Calculated properties

Task: estimate the HSE06+D3 result for C$_{10}$H$_{4}$F$_{2}$O$_{2}$Te (space group #62).
Answer: mean atomic volume 12.5 Å³/atom

Q: What does DFT-HSE06 give for Co$_{5}$Ni$_{3}$Pt$_{2}$ intermetallic (space group #38) (remark: doubtful: it includes the strain energy of another functional's geometry)?
A: The formation energy from the elements is -0.17 eV atom⁻¹.

Task: estimate the DFT (LDA) result for NbCo4Ag5 (space group P4/mmm) (remark: doubtful: it includes the strain energy of another functional's geometry).
Answer: formation energy from the elements 0.45 eV atom⁻¹

Task: estimate the DFT (LDA) result for titanium chromium nitride (Ti$_{2}$CrN$_{3}$) (space group #139) (-2.25% (001) biaxial strain, out-of-plane dimension fixed).
Answer: DOS within ~0.2 eV of E$_{F}$ 0.478 states/eV per atom, spin polarisation of the electronic states near the Fermi level 15.20 %, largest atomic spin magnetic moment 1.561 μ_B, strain-induced change in total energy 26.13 meV per atom and average of the two in-plane principal stresses (tension taken as positive) -20.46 GPa

Q: What does revTPSS give for iron silver selenide (Fe$_{2}$AgSe$_{2}$) (space group #139)?
A: The DOS within ~0.2 eV of E$_{F}$ is 0.727 states/eV per atom, the spin polarisation of the electronic states near the Fermi level is 9.22 % and the largest atomic spin magnetic moment is 2.154 μ_B.

Q: What does r2SCAN0 give for CBr$_{2}$S$_{4}$ (space group #33)?
A: The calculated band-gap energy is 3.60 eV.

Task: estimate the rev-vdW-DF2 result for GaSbSe (space group #8) (at a pressure of 1 GPa).
Answer: mean atomic volume 28.4 Å³/atom

Task: estimate the DFT (LDA) result for tantalum sulfide (TaS$_{2}$) (space group #187).
Answer: DOS within ~0.4 eV of E$_{F}$ 0.658 states/eV per atom

Q: What does OFR2 give for W$_{6}$CoPtNi$_{4}$ intermetallic (space group #38) ((100) biaxial strain, ε = -3%)?
A: The calculated band-gap energy is 0.00 eV.

Task: estimate the DFT-PBEsol result for zinc phosphide (ZnP$_{2}$) (space group #33) (at a pressure of 5 GPa).
Answer: orientationally averaged effective hole mass (harmonic average) 0.368 m_0
When ZnP2 (P21/c) at ambient pressure is measured, the hole mass is 4.27 m_e (along a, exciton reflectivity and transmission spectra).

Task: estimate the DFT-r2SCAN result for chromium titanium oxide (Cr$_{2}$Ti$_{3}$O$_{8}$) (space group #12).
Answer: mean atomic volume 10.4 Å³/atom

Q: What does DFT-HSE06 give for MgPb$_{3}$TeSe$_{3}$ (space group #6)?
A: The calculated min. direct gap is 0.728 eV.

Task: estimate the DFT-HSE06 result for LaYRh$_{2}$In$_{4}$ intermetallic (space group #12) (at a pressure of 4.5 GPa).
Answer: DOS within ~0.4 eV of E$_{F}$ 0.379 states/eV per atom

Q: What does rVV10 give for TaHf$_{2}$S$_{2}$Se$_{4}$ (space group #8) (remark: without LO-TO splitting)?
A: The highest optical phonon frequency at Γ is 300 cm⁻¹.

Task: estimate the DFT-PBEsol result for Y$_{5}$ScIr$_{3}$Pd$_{3}$ intermetallic (space group #44).
Answer: bulk modulus K 125 GPa

Task: estimate the vdW-DF-cx result for tungsten tantalum molybdenum carbide (WTa$_{2}$Mo$_{2}$C$_{5}$) (space group #160).
Answer: DOS within ~0.2 eV of E$_{F}$ 0.469 states/eV per atom